How well do first-principles methods describe KAg3Mn(CN)6 (P312)?

Volume. Experiment gives 19.88 Å³/atom (293 K, diffraction). Calculations give 19.1 Å³/atom with DFT-r2SCAN.